First-principles data

olivine-type SnMg2S4; PBE; a-axis length: 13.10 Å; cell length b: 7.594 Å; c lattice constant: 6.269 Å [lab value: a = 12.967, b = 7.511, c = 6.226 Å (single crystal, 296 K, single-crystal X-ray diffraction, on the paper's own axes)]
ReMo3Se8 (Pmm2), Bi_{Mo} center (site 1 of 3), 1 of 6 replaced; PBE+D3(BJ); a-axis length: 3.410 Å; cell length b: 12.38 Å; c lattice constant: 5.837 Å; ⟨d⟩ from the doped site to its 6 NNs: 2.761 Å; relative change in volume per atom: 4.723 %
Ge3C2 (Cm), B_{C} center (site 3 of 4), with 25% boron; PBE; a-axis length: 18.41 Å; cell length b: 3.157 Å; c lattice constant: 5.156 Å; ⟨d⟩ from the doped site to its 2 NNs: 1.790 Å; relative change in volume per atom: 2.000 %
Ni3Pt3Fe2 (P4mm), Cu_{Ni} center (next to 4 Fe, 4 Ni and 4 Pt), with 16.7% copper; PBE; a-axis length: 3.818 Å; c lattice constant: 7.269 Å; ⟨d⟩ from the doped site to its 12 NNs: 2.630 Å; relative change in volume per atom: 0.633 %
HfTi3O8 (Amm2), F substituting for O (site 5 of 6), 6.25% F; PBEsol; a-axis length: 3.692 Å; cell length b: 6.341 Å; c lattice constant: 11.04 Å; ⟨d⟩ from the doped site to its 2 NNs: 1.971 Å; relative change in volume per atom: -2.821 %
CaGaN (P4/nmm), Zn substituting for Ga, 12.5% Zn; PBE; a-axis length: 3.580 Å; c lattice constant: 7.619 Å; mean distance between the dopant and the closest atom: 1.904 Å; relative change in volume per atom: -0.246 %
InPdLu (P31m); r²SCAN; a-axis length: 7.626 Å; c lattice constant: 3.713 Å
PtNa2C2 (P-3m1); r²SCAN; a-axis length: 4.480 Å; c lattice constant: 5.186 Å [lab value: a = 4.503, c = 5.205 Å (powder)]
TiCs2PS (P2/m), Si_{P} center, 1 of 5 replaced; PBE; a-axis length: 3.566 Å; cell length b: 11.83 Å; c lattice constant: 3.746 Å; ⟨d⟩ from the doped site to its 4 NNs: 2.657 Å; relative change in volume per atom: 0.558 %
aluminium thiophosphate (I222), I_{S} center, with 6.25% iodine; rev-vdW-DF2; a-axis length: 5.580 Å; cell length b: 5.746 Å; c lattice constant: 9.485 Å; ⟨d⟩ from the doped site to its 2 NNs: 2.794 Å; relative change in volume per atom: 5.044 %
NiPd2RuGe2 (P4/nmm); PBEsol; a-axis length: 3.645 Å; c lattice constant: 12.79 Å; mass per unit volume: 10.12 g/cm3; average nearest-neighbor distance ⟨d_NN⟩: 2.432 Å; min. internuclear distance: 2.365 Å
Sb4SSe2Te3, Bi_{Se} center (6-fold site) in a sheet, 1 of 4 replaced; r²SCAN; a-axis length: 4.165 Å; cell length b: 7.319 Å; z_max − z_min of the atomic positions: 7.608 Å; ⟨d⟩ from the doped site to its 6 NNs: 3.161 Å; ΔA_atom/A_atom: 1.879 %
SnTiSe (P3m1); PBEsol; a-axis length: 3.342 Å; c lattice constant: 6.304 Å
hexagonal InGaO3 (P63/mmc), Ge substituting for In, 16.7% Ge; PBEsol; a-axis length: 3.296 Å; c lattice constant: 12.13 Å; ⟨d⟩ from the doped site to its 6 NNs: 1.974 Å; relative change in volume per atom: -0.955 %
WReSe4 (P-1); PBE+D3(BJ); a-axis length: 6.588 Å; cell length b: 6.701 Å; c lattice constant: 6.713 Å; mass per unit volume: 9.256 g/cm3; average nearest-neighbor distance ⟨d_NN⟩: 2.519 Å; average spacing between neighboring layers: 6.390 Å
Ni3PtGeSi (P3m1), Pd_{Pt} center (10-fold site), with 25% palladium; PBEsol; a-axis length: 3.944 Å; c lattice constant: 11.04 Å; ⟨d⟩ from the doped site to its 10 NNs: 2.525 Å; relative change in volume per atom: -0.644 %